Measurements on MoCo3 (P63/mmc) find a volume of 11.69 Å³/atom (diffraction). With PET-OMat-S (machine-learned potential), we obtain for D019 MoCo<sub>3</sub> [P6<sub>3</sub>/mmc] a volume of 11.4 A^3/atom.
With HSE06, we obtain for TiWMoCo [Imm2] (-0.5% uniaxial strain along [010]) (remark: doubtful) a volume of 14.8 A^3/atom.